Simulation summary

Crystal & Symmetry & Case & Method & Result & lab value \\
\hline
PdCoCs₂F₆ & P4/mmm, #123 & - & r2SCAN+U & calculated minimum direct energy gap 1.98 eV & - \\
HfCu₂Li₂Se₄ & P4̄2m, #111 & - & PBE & cell volume per atom 23.3 Å³/atom & - \\
EuAsO4 & I41/amd & U: 5, valence: 3 & r2SCAN+U, with Eu³⁺ and U = 5 eV & r2SCAN+U band gap including 4f electrons 2.41 eV & - \\
cotunnite-type tin(II) chloride & - & - & HSE06 & calculated E_g 3.94 eV & band gap = 3.9 eV (300 K, diffuse reflectance) \\
TlSe-type TlInS2 & I4/mcm & start: r²SCAN & GW (G₀W₀@r2SCAN) & calculated E_g 1.98 eV & TlInS2 (layered, C2/c): band gap = 2.28 eV (fundamental absorption edge) \\
Hf₂CuNaSe₅ & Cmcm, #63 & - & HSE06 & magnetic moment per atom 0.00 μB/atom & - \\
SrKAs & P4/nmm, #129 & start: HSE06 & GW (G₀W₀@HSE06) & calculated E_g 2.15 eV & - \\
Ga₂Pt₂Gd & P4/nmm, #129 & - & r²SCAN & magnetic moment per atom 0.00 μB/atom & - \\